At the HSE06 level, Hf2PS15Sn6 [Cm, no. 8] (far configuration) shows a calculated largest gap near EF of 0.880 eV, a calculated energy of the lowest unoccupied state relative to the highest occupied state of 0.880 eV, a cell spin magnetic moment of 2 Bohr magnetons and a largest on-site spin moment of 0.357 Bohr magnetons.

According to HSE06, Co substituting for Cu in BiCuSeO [P4/nmm] (1 in 8) (remark: doubtful) has a calculated largest gap near EF of 0.508 eV. Experiment gives undoped BiCuSeO (ZrCuSiAs type, P4/nmm) a band gap of 0.8 eV.

At the LDA level, MgO2Zn [Pmn21, no. 31] shows a calculated largest gap near EF of 1.731 eV and a calculated energy of the lowest unoccupied state relative to the highest occupied state of 1.731 eV. In experiments on Mg0.5Zn0.5O (alloy), the band gap is 4.5 eV (film).

At the PBE0 level, MoSe6Te2W3 [Pm, no. 6] shows a calculated largest gap near EF of 1.892 eV and a calculated energy of the lowest unoccupied state relative to the highest occupied state of 1.892 eV.

According to PBEsol, Al2InS6Sc [R3, no. 146] has a calculated largest gap near EF of 1.896 eV and a calculated energy of the lowest unoccupied state relative to the highest occupied state of 1.896 eV.

At the r²SCAN0 level, C substituting for N (next to 3 Al and 3 Y) in Y2ScAlN4 [R-3m] (1 in 16) shows a calculated largest gap near EF of 1.897 eV, a calculated energy of the lowest unoccupied state relative to the highest occupied state of 1.897 eV, a cell spin magnetic moment of 1 Bohr magnetons and a largest on-site spin moment of 0.475 Bohr magnetons.

According to WC, TaNb2N3 [Cm] has a calculated largest gap near EF of 0.418 eV and a calculated energy of the lowest unoccupied state relative to the highest occupied state of 0.418 eV.

According to HSE03, GeN8Sn5 [F-43m, no. 216] has a calculated largest gap near EF of 1.307 eV and a calculated energy of the lowest unoccupied state relative to the highest occupied state of 1.307 eV.

According to HSE06, In at the Ge position (In(Ge)) (site 1 of 3) in Ge3O8Si [P2, no. 3] (1 out of 6) has a calculated largest gap near EF of 3.233 eV, a calculated energy of the lowest unoccupied state relative to the highest occupied state of 0.609 eV, a cell spin magnetic moment of 1 Bohr magnetons and a largest on-site spin moment of 0.322 Bohr magnetons.

According to LDA, a neutral Ga vacancy defect (Vac(Ga)) in AlGaO3 [R3c, no. 161] (cell size N_atoms = 40) has a calculated largest gap near EF of 3.241 eV and a calculated energy of the lowest unoccupied state relative to the highest occupied state of 0.000 eV. Experiment gives AlGaO3 (alloy, R-3c) a band gap of 6.45 eV (film, XPS energy-loss onset).

At the LDA level, a neutral C antisite on the Si site (C(Si)) in β-CSi (cell size N_atoms = 54) shows a calculated largest gap near EF of 1.316 eV and a calculated energy of the lowest unoccupied state relative to the highest occupied state of 1.316 eV. In the lab, undoped CSi (cubic, F-43m) shows a band gap of 2.39 eV (300 K).

According to HSE06, HgSeTeZn [R3m, no. 160] has a calculated largest gap near EF of 0.736 eV and a calculated energy of the lowest unoccupied state relative to the highest occupied state of 0.736 eV.

At the PBEsol level, Sb at the Te position (Sb(Te)) in a sheet of Te2W (+1% in-plane biaxial strain, 4.17% Sb doping) shows a calculated largest gap near EF of 1.045 eV and a calculated energy of the lowest unoccupied state relative to the highest occupied state of 0.000 eV.

According to PBE, a neutral Ge vacancy defect (Vac(Ge)) (site 1 of 2) in a sheet of AsGeSe (cell size N_atoms = 24) has a calculated largest gap near EF of 0.650 eV and a calculated energy of the lowest unoccupied state relative to the highest occupied state of 0.650 eV.

At the r2SCAN level, S at the N position (S(N)) (site 2 of 2) in phenacite-type Ge3N4 (12.5% S substitution) shows a calculated largest gap near EF of 0.806 eV and a calculated energy of the lowest unoccupied state relative to the highest occupied state of 0.000 eV.

According to TASK, GaInSe2 [P3m1, no. 156] has a calculated largest gap near EF of 1.597 eV and a calculated energy of the lowest unoccupied state relative to the highest occupied state of 1.597 eV.